Within r²SCAN, Sc₁₁Nb₃O₂₄ [P1] is found to have a frequency of the most intense Raman mode of 753 cm^-1, a percent area of the most intense Raman band of 5, a Raman scattering efficiency S of the strongest mode of 53 ×10⁻⁹ per cm per sr, a differential Raman cross section per unit volume summed over all lines of 1100 ×10⁻⁹ per cm per sr and an average electronic dielectric constant of 4.84.

Within r²SCAN, LiB₆C [Amm2] is found to have a frequency of the most intense Raman mode of 1501 cm^-1, a percent area of the most intense Raman band of 50, a Raman scattering efficiency S of the strongest mode of 3000 ×10⁻⁹ per cm per sr, a differential Raman cross section per unit volume summed over all lines of 6100 ×10⁻⁹ per cm per sr and an average electronic dielectric constant of 7.10.

Measurements on Bi2Se3 (R-3m) find an electronic permittivity of 25.6 (in the basal plane, infrared reflectivity). orthorhombic Bi2Se3 [Pnma] was studied in r²SCAN+rVV10 and r²SCAN, where its frequency of the most intense Raman mode equals 164 cm^-1, its percent area of the most intense Raman band equals 55, its Raman scattering efficiency S of the strongest mode equals 74000 ×10⁻⁹ per cm per sr, its differential Raman cross section per unit volume summed over all lines equals 140000 ×10⁻⁹ per cm per sr and its average electronic dielectric constant equals 15.14.

Within r²SCAN, Sr₇Sn(BO₃)₆ [R3̄] is found to have a frequency of the most intense Raman mode of 351 cm^-1, a percent area of the most intense Raman band of 24, a Raman scattering efficiency S of the strongest mode of 38 ×10⁻⁹ per cm per sr, a differential Raman cross section per unit volume summed over all lines of 150 ×10⁻⁹ per cm per sr and an average electronic dielectric constant of 2.97.